| compound | symmetry | case | functional | atomic volume [Å³/atom] | observed |
|---|---|---|---|---|---|
| LiMnVF₆ | P3̄1c, trigonal | - | DFT-PBE | 11.8 | LiMnVF6 (P42nm): volume 11.72 Å³/atom (293 K, diffraction) |
| Li₇Sn₃Te₃I₇ | P4/mmm, tetragonal | - | r2SCAN+rVV10 | 29.0 | - |
| K₂PdAs₂ | Cmcm, orthorhombic | - | r2SCAN+rVV10 | 27.4 | - |
| AlBN₂ | I4̄2d, tetragonal | - | DFT (r2SCAN) | 8.0 | - |
| LuYN₂ | P4/mmm, tetragonal | - | r2SCAN+rVV10 | 13.9 | - |
| LaCoIn5 | P4/mmm | - | DFT (r2SCAN) | 23.6 | - |
| PbBiTh₄N₄ | P4/mmm, tetragonal | - | DFT-PBEsol | 22.8 | - |
| LaMnIn | Imma, orthorhombic | - | DFT (r2SCAN) | 25.1 | - |
| SrHgCdF6 | P-6 | - | DFT (r2SCAN) | 13.0 | - |
| YZnSi | I41md | - | DFT (r2SCAN) | 19.6 | - |
| ScVC2 | R-3m | - | DFT (r2SCAN) | 10.4 | - |
| RbLi2Br3 | Cmc21 | - | DFT (r2SCAN) | 31.3 | - |
| La₃Mn₂As₂F₇ | Imm2, orthorhombic | - | r2SCAN+U | 18.6 | - |
| BaMg₄SiAs₂ | P4/mmm, tetragonal | - | r2SCAN+rVV10 | 24.0 | - |
| ZnCrO₄ | I4₁/amd, tetragonal | - | DFT (r2SCAN) | 11.2 | - |
| CdAlPS | Pmn21 | - | r2SCANh | 22.4 | - |
| TlAgHgTe₂ | Pnma, orthorhombic | - | r2SCAN+rVV10 | 29.7 | - |
| Sr₂HfGeO₆ | I4/m, tetragonal | - | DFT (r2SCAN) | 12.3 | - |
| LiMn₂F₆ | P2₁/c, monoclinic | - | DFT (r2SCAN) | 11.4 | - |
| orthorhombic BaCl₂ | Pnma, orthorhombic | - | r2SCAN+rVV10 | 28.9 | volume 29.24 Å³/atom (diffraction) |
| Sc₂Pd | P6̄2m, hexagonal | - | DFT-PBE | 20.9 | - |
| Cs₄HfTe₄ | P4̄3m, cubic | - | r2SCAN+rVV10 | 49.0 | - |
| Ti₃SnC₂ MAX phase | P6₃/mmc, hexagonal | - | DFT (r2SCAN) | 13.3 | - |
| Sr₃Pb₅ | Cmcm, orthorhombic | non-spin-polarized | DFT-PBE | 34.5 | - |